GFN1-xTB (tight binding) run on Al₃Ga₂P₄As in R3m, rhombohedral (remark: without LO-TO splitting) finished: top optical phonon = 423 cm-1
DFT-PBEsol run on sphalerite-type CdTe (remark: without LO-TO splitting) finished: top optical phonon = 142 cm-1; vs measured: highest zone-centre phonon 141 cm⁻¹ (Raman scattering)
PET-OMAD-S (machine-learned potential) run on GeSc₂Se₂Te₂ in Imm2, orthorhombic (remark: without LO-TO splitting) finished: top optical phonon = 238 cm-1
PET-OMat-S (machine-learned potential) run on ordered CdS₀.₅Te₀.₅ in P-4m2, tetragonal, ε_biax = +1.5% in the (110) plane (remark: without LO-TO splitting) finished: top optical phonon = 218 cm-1
SevenNet-l3i5 (machine-learned potential) run on titanium tungsten vanadium oxide Ti₂WVO₈ in Cmmm, orthorhombic (remark: not the ground state; without LO-TO splitting) finished: top optical phonon = 724 cm-1
r2SCAN+rVV10 run on wurtzite AlAs in P63mc (remark: without LO-TO splitting) finished: top optical phonon = 366 cm-1; vs measured: AlAs (zinc blende, F-43m): highest zone-centre phonon 363 cm⁻¹ (Raman)
SevenNet-l3i5 (machine-learned potential) run on platinum nickel germanide Pt₄NiGe₅ in P3m1, trigonal (remark: without LO-TO splitting) finished: top optical phonon = 231 cm-1
Tersoff (force field) run on ordered Si₀.₅Ge₀.₅ in R3m, rhombohedral, +2.4% biaxial (0001) strain at constant perpendicular cell length (remark: without LO-TO splitting) finished: top optical phonon = 456 cm-1; vs measured: Si0.5Ge0.5 (diamond-type random alloy, Fd-3m): highest zone-centre phonon 490 cm⁻¹ (film, 300 K, Raman scattering)
rVV10 run on hexagonal GeSb₄Te₇ in P-3m1, trigonal, ε_biax = -1.2% in the (0001) plane (remark: without LO-TO splitting) finished: top optical phonon = 163 cm-1
SevenNet-l3i5 (machine-learned potential) run on barium silver antimonide Ba₂AgSb in Fm-3m, cubic, +3% biaxial (001) strain at constant perpendicular cell length (remark: without LO-TO splitting) finished: top optical phonon = 71 cm-1
DFT-PBEsol run on lithium cadmium zinc phosphide Li₂CdZnP₂ in R3m, rhombohedral (remark: without LO-TO splitting) finished: top optical phonon = 392 cm-1
MACE-MPA-0 (machine-learned potential) run on molybdenum manganese nitride MoMnN in I-4m2, tetragonal (remark: without LO-TO splitting) finished: top optical phonon = 586 cm-1
SevenNet-0 (machine-learned potential) run on W₇Re intermetallic in C2/m, monoclinic (remark: without LO-TO splitting) finished: top optical phonon = 134 cm-1
MACE-MPA-0 (machine-learned potential) run on Mg₂SiGeO₆ in R3, rhombohedral (remark: without LO-TO splitting) finished: top optical phonon = 712 cm-1
MACE-MPA-0 (machine-learned potential) run on barium copper zirconium oxide BaCuZrO₄ in I4mm, tetragonal (remark: without LO-TO splitting) finished: top optical phonon = 583 cm-1
PET-OMat-S (machine-learned potential) run on LaMnAg2 in P4/mmm (remark: without LO-TO splitting) finished: top optical phonon = 155 cm-1
PET-OMAD-S (machine-learned potential) run on In₅P₂AsN₂ in Cm, monoclinic (remark: without LO-TO splitting) finished: top optical phonon = 524 cm-1
SCAN run on tungsten selenide WSe₂, 2D form (remark: without LO-TO splitting) finished: top optical phonon = 309 cm-1
DFT-PBE run on gallium niobium oxide GaNbO₄ in Cmmm, orthorhombic, +1.5% biaxial (001) strain at constant perpendicular cell length (remark: without LO-TO splitting) finished: top optical phonon = 737 cm-1
DFT-PBE run on Bi₂Te₂S, 2D form, uniaxially strained by +1.2% along a shortest lattice vector (remark: without LO-TO splitting) finished: top optical phonon = 215 cm-1
DFT-PBEsol run on AgCrS2 in R3m (remark: without LO-TO splitting) finished: top optical phonon = 379 cm-1
PET-OMat-S (machine-learned potential) run on Al2Pb in Fm-3m (remark: without LO-TO splitting) finished: top optical phonon = 160 cm-1
DFT-PBEsol run on lithium gold fluoride LiAuF₆ in R-3, rhombohedral, ε_biax = +0.8% in the (0001) plane (remark: without LO-TO splitting) finished: top optical phonon = 614 cm-1
MACE-MPA-0 (machine-learned potential) run on scandium indium gallium oxide Sc₂In₃Ga₃O₁₂ in R3, rhombohedral (remark: without LO-TO splitting) finished: top optical phonon = 621 cm-1